First-principles data

Mg2Hg2S3Se(11-20) (R3m), 10.5 Å thick film by r2SCAN => ionization potential (IP) 6.09 eV
SnS, 2D slab by PBE => ionization potential (IP) 4.62 eV
GeSb2Te4 (R3m), 2D slab, 1L nanosheet by rVV10 (remark: doubtful) => ionization potential (IP) 5.33 eV
wurtzite Si0.5Ge0.5(10-10), H-passivated thin film, t = 13.6 Å by PBEsol => ionization potential (IP) 4.31 eV
rhombohedral BN, 2D slab, number of layers: 4 by r2SCAN+rVV10 (remark: doubtful) => ionization potential (IP) 6.09 eV
HfSiO4(110) (I41/amd), 11.6 Å thick film by r2SCAN+rVV10 => ionization potential (IP) 8.29 eV
InAl2N3(11-20) (P3m1), 9.8 Å thick film by PBEsol+D3(BJ) => ionization potential (IP) 5.28 eV
Bi2Te3, neutral vacancy on the Te sublattice (3-fold site) in a sheet, supercell size: 35 atoms by PBEsol => ionization potential (IP) 4.92 eV
HfSnO4(001) (P21/c), 8.1 Å thick film by PBE => ionization potential (IP) 6.55 eV
InGaPAs(11-20) (P3m1), 6.1 Å thick film by PBE+D4 => ionization potential (IP) 5.27 eV
GeSiN2O (Cc), (010) surface, 5.7 Å film by PBE => ionization potential (IP) 6.36 eV
BiSb3S3Te3 (Cm), 2D slab, number of layers: 2 by PBEsol+D3(BJ) (remark: doubtful) => ionization potential (IP) 5.78 eV
wurtzite ZnO (P63mc), (10-10) surface, 14.2 Å film by HSE06@PBE => ionization potential (IP) 7.36 eV; vs experimental value: ionisation energy 8 eV ((10-10) face)
In3Ga3Se4S2, 2D slab by LDA (remark: doubtful) => ionization potential (IP) 6.11 eV
diamond-cubic Ge(110), H-passivated thin film, t = 18.3 Å by r2SCAN => ionization potential (IP) 4.34 eV
stishovite (SiO2), (110) surface plane, 8.9 Å thick film by PBE => ionization potential (IP) 7.59 eV; vs experimental value: SiO2 (amorphous): ionisation energy 9.4 eV
PbSbS2Br(100) (C2/m), 13.7 Å thick film by PBE => ionization potential (IP) 5.35 eV
K2Au2GeSe4(001) (Fddd), 11.8 Å thick film by PBE => ionization potential (IP) 4.94 eV
Al2CO(100) (Ima2), 7.9 Å thick film by PBE => ionization potential (IP) 4.86 eV
rutile TiO2 (P42/mnm), (100) surface, 6.9 Å film by PBEsol => ionization potential (IP) 7.82 eV; vs experimental value: TiO2 (P42/mnm): ionisation energy 8.2 eV ((110) face)
rhombohedral CrCl3 (R-3), 2D slab, 1L nanosheet by rVV10 => ionization potential (IP) 6.85 eV
MgO(110) (Fm-3m), 17.9 Å thick film by PBE+D3 => ionization potential (IP) 4.63 eV; vs experimental value: MgO (Fm-3m): ionisation energy 6.7 eV (MIES)
KYS2(11-20) (R-3m), 4.1 Å thick film by r2SCAN => ionization potential (IP) 5.59 eV
InSb3Te6 (Cm), sheet, 2 layers by PBE+D3(BJ) (remark: doubtful) => ionization potential (IP) 4.93 eV
K2NiF4-type Ba2PbO4(001), 13.4 Å thick film by PBE => ionization potential (IP) 4.01 eV
ZrSe2(100) (P21/c), 12.8 Å thick film by HSE06 => ionization potential (IP) 5.96 eV; vs experimental value: ZrSe2 (P-3m1): ionisation energy 6.12 eV (single crystal, (001) face, photoemission)
LaY3O6 (P3m1), (11-20) surface, 5.6 Å film by r2SCAN => ionization potential (IP) 4.14 eV
6H-ZnS(10-10) (P63mc), 7.8 Å thick film by HSE06@PBE => ionization potential (IP) 5.88 eV; vs experimental value: ZnS (phase not stated): ionisation energy 7.6 eV
In2Si2O7(110) (C2/m), 5.2 Å thick film by PW91 => ionization potential (IP) 7.24 eV
ordered Sn0.5Si0.5O2(010) (Cmmm), 6.4 Å thick film by PBEsol => ionization potential (IP) 7.57 eV
Sb2S3, sheet, under -0.5% of biaxial strain in its plane by HSEsol => ionization potential (IP) 6.06 eV
wurtzite-derived MgGeN2(010), 6.7 Å thick film by LDA => ionization potential (IP) 5.74 eV